Simulation summary

As<sub>3</sub>Ga<sub>5</sub>P<sub>2</sub> [Imm2] (-2% uniaxial deformation along [010]) was studied in GFN1-xTB (tight binding), where its average volume per atom equals 23.1 Å³/atom.
Ge2HfNbO6 [I4mm] (at 6 GPa) was studied in PBE, where its average volume per atom equals 13.0 Å³/atom.
Ga<sub>3</sub>In<sub>2</sub>Sb<sub>6</sub>Tl [Pmm2] was studied in PET-OMat-S (machine-learned potential), where its average volume per atom equals 33.6 Å³/atom.
Within r2SCAN, Al<sub>4</sub>As<sub>2</sub>PSb [Pm] is found to have an average volume per atom of 23.8 Å³/atom.
Within PBEsol, SSeZn<sub>2</sub> [P3m1] is found to have an average volume per atom of 20.7 Å³/atom.
Within PBEsol, AsCu<sub>3</sub>P [P-6m2] (at p = 8 GPa) is found to have an average volume per atom of 15.7 Å³/atom.
Within EAM (force field), Fe2PtNi5 [Pmm2] (+3% uniaxial strain along [001]) is found to have an average volume per atom of 11.4 Å³/atom.
Mo<sub>4</sub>Se<sub>5</sub>Te<sub>3</sub> [P3m1] (biaxial ε<sub>∥</sub> = +3.6%, (0001) plane) was studied in PET-OMat-S+D3(BJ) (machine-learned potential), where its average volume per atom equals 22.5 Å³/atom.
Within PBEsol, Cl<sub>2</sub>IPY<sub>2</sub> [Pmmm] is found to have an average volume per atom of 28.3 Å³/atom.
Within AM05, GaIn<sub>2</sub>Sb<sub>3</sub> [Imm2] (+2.4% uniaxial deformation along [100]) is found to have an average volume per atom of 33.2 Å³/atom.
CdHgSTe [R3m] was studied in Stillinger-Weber (force field), where its average volume per atom equals 29.1 Å³/atom.
Cr<sub>4</sub>Mo<sub>3</sub>N<sub>8</sub>Zr [Cm] (-2.4% uniaxial deformation along [010]) was studied in PET-OMat-S (machine-learned potential), where its average volume per atom equals 9.4 Å³/atom.
Within PBEsol, PdTiZn<sub>2</sub> [Fm-3m] is found to have an average volume per atom of 14.1 Å³/atom.
Within r2SCAN, Ag2CuAl [C2/c] is found to have an average volume per atom of 15.2 Å³/atom.
Within PET-OMAD-S (machine-learned potential), B<sub>2</sub>C<sub>2</sub>La [P4/mbm] (+1% uniaxial deformation along [110]) is found to have an average volume per atom of 11.5 Å³/atom. Measurements on unstrained B2C2La (P4/mbm) find a volume of 11.55 Å³/atom (diffraction).
AsMg<sub>3</sub>P [Pmm2] was studied in SevenNet-l3i5 (machine-learned potential), where its average volume per atom equals 23.2 Å³/atom.
GaInN<sub>2</sub> [P3m1] was studied in PBEsol, where its average volume per atom equals 13.4 Å³/atom.
NaAuF<sub>4</sub> (sodium tetrafluoroaurate(III)) [I4/mcm] (biaxial ε<sub>∥</sub> = +1%, (110) plane) was studied in PBE, where its average volume per atom equals 15.2 Å³/atom. As measured, unstrained NaAuF4 (I4/mcm) has a volume of 13.90 Å³/atom (diffraction).
BaGe<sub>2</sub>Si<sub>2</sub>Zr [Imm2] was studied in PBE, where its average volume per atom equals 22.7 Å³/atom.
BiSbTe [P3m1] was studied in vdW-DF-cx, where its average volume per atom equals 33.5 Å³/atom.
Within rigid-ion Morse (force field), O<sub>6</sub>Si<sub>2</sub>Ti [C2] is found to have an average volume per atom of 14.4 Å³/atom.
Within rev-vdW-DF2, Bi<sub>2</sub>GeTe<sub>4</sub> [I-4m2] is found to have an average volume per atom of 34.6 Å³/atom. When Bi2GeTe4 (R-3m) is measured, the volume is 29.61 Å³/atom (diffraction).
Mn<sub>3</sub>Ni<sub>2</sub>Si [Fd-3m] (biaxial ε<sub>∥</sub> = +1%, (001) plane) was studied in MACE-MPA-0 (machine-learned potential), where its average volume per atom equals 12.7 Å³/atom.
IPbScSe<sub>2</sub> [I-4m2] was studied in RPBE+SOC, where its average volume per atom equals 37.0 Å³/atom.